Ca1 Pd1 Sn2 (space group Cmcm) was studied in DFT-r2SCAN, where its cell volume per atom equals 23.2 A^3/atom.
Within r²SCANh, Ba1 Li1 P1 (space group P6<sub>3</sub>/mmc) is found to have a cell volume per atom of 25.6 A^3/atom.
Cd1 O4 Pd3 (space group Pm-3n) was studied in DFT-r2SCAN, where its cell volume per atom equals 11.9 A^3/atom. When it is measured, the volume is 11.83 Å³/atom (diffraction).
Within DFT-r2SCAN, B6 Ir1 W2 (space group Cmcm) is found to have a cell volume per atom of 9.4 A^3/atom.
Ce1 N2 Sr1 (space group R-3m) was studied in DFT-r2SCAN, where its cell volume per atom equals 17.6 A^3/atom.
Within DFT-r2SCAN, Cd1 O7 S1 Se1 (space group P-1) is found to have a cell volume per atom of 16.8 A^3/atom.
Li1 Pd3 (space group Fm-3m) was studied in DFT-PBE, where its cell volume per atom equals 14.9 A^3/atom.
Within DFT-r2SCAN, inverse perovskite K<sub>3</sub>AuO is found to have a cell volume per atom of 28.5 A^3/atom. In the lab, K3AuO (Pm-3m) shows a volume of 28.78 Å³/atom (diffraction).
Within r²SCAN+rVV10, Ag1 Cl2 K1 (space group P-3m1) is found to have a cell volume per atom of 24.9 A^3/atom.
Within DFT-r2SCAN, B2 C9 Hf2 Nb7 (space group Cmmm) is found to have a cell volume per atom of 11.0 A^3/atom.
Within DFT-HSE06, F6 Ga1 Na1 Tl2 (space group Fm-3m) is found to have a cell volume per atom of 15.5 A^3/atom.
As4 Pd3 Th3 (space group I-43d) was studied in r²SCAN+rVV10, where its cell volume per atom equals 21.4 A^3/atom.
Within DFT-PBE, Cs2 F6 Ge1 (space group Fm-3m) is found to have a cell volume per atom of 21.7 A^3/atom. In the lab, it shows a volume of 20.18 Å³/atom (diffraction).
Ag2 O4 V1 (space group C2/m) was studied in DFT-r2SCAN, where its cell volume per atom equals 13.2 A^3/atom.
Cl2 Cs1 I2 Lu1 (space group P2/c) was studied in r²SCAN+rVV10, where its cell volume per atom equals 41.3 A^3/atom.
CaAl2Sb2O7 (space group R32) was studied in DFT-r2SCAN, where its cell volume per atom equals 15.2 A^3/atom.
IrTeBr (space group C2/m) was studied in r²SCAN+rVV10, where its cell volume per atom equals 25.9 A^3/atom.
Ba3Ca3InBi2 (space group P-62m) was studied in DFT-PBE, where its cell volume per atom equals 39.3 A^3/atom.
B6 C6 Sc5 (space group P-31m) was studied in DFT-PBE, where its cell volume per atom equals 9.2 A^3/atom.
Br5 Mn3 (space group Pm) was studied in PBE+U, where its cell volume per atom equals 30.2 A^3/atom.
Within DFT-r2SCAN, Ba1 H3 Na1 Pd1 (space group P6<sub>3</sub>/mmc) is found to have a cell volume per atom of 16.1 A^3/atom.
Within DFT-r2SCAN, K1 O5 Ta1 Ti1 (space group P2<sub>1</sub>/m) is found to have a cell volume per atom of 15.2 A^3/atom.
NH<sub>4</sub>F-III was studied in r²SCAN+rVV10, where its cell volume per atom equals 5.7 A^3/atom. Measurements on NH4F (P63mc) find a volume of 10.17 Å³/atom (diffraction).
Within DFT-r2SCAN, AgCr2Te3I (space group Ima2) is found to have a cell volume per atom of 28.2 A^3/atom.
Ge4As2Te7 (space group R-3m) was studied in r²SCAN+rVV10, where its cell volume per atom equals 27.1 A^3/atom.
Within DFT-r2SCAN, B2 Ir1 Lu1 O6 (space group R-3) is found to have a cell volume per atom of 10.2 A^3/atom.
Within DFT-r2SCAN, Cu1 Li5 O4 (space group P-1) is found to have a cell volume per atom of 8.7 A^3/atom.
B3 H1 O5 (space group P2<sub>1</sub>) was studied in DFT-r2SCAN, where its cell volume per atom equals 7.1 A^3/atom.
Within r²SCAN+U, O3 V2 (space group C2/m) is found to have a cell volume per atom of 13.8 A^3/atom. Experiment gives O3 V2 (R-3c) a volume of 9.86 Å³/atom (diffraction).
Cs1 Na1 Se1 (space group P6<sub>3</sub>/mmc) was studied in r²SCAN+rVV10, where its cell volume per atom equals 34.8 A^3/atom. In experiments on Cs1 Na1 Se1 (P4/nmm), the volume is 33.56 Å³/atom (diffraction).
Al3 Lu1 Ti5 (space group P-6m2) was studied in DFT-r2SCAN, where its cell volume per atom equals 17.8 A^3/atom.
Within DFT-r2SCAN, Ga1 Lu3 O6 (space group P2<sub>1</sub>/c) is found to have a cell volume per atom of 11.9 A^3/atom.